HSEsol run on sodium metasilicate (Na2SiO3) (Cmc21) finished: volume = 12.6 Å³ per atom [measured: volume 12.58 Å³/atom (diffraction)]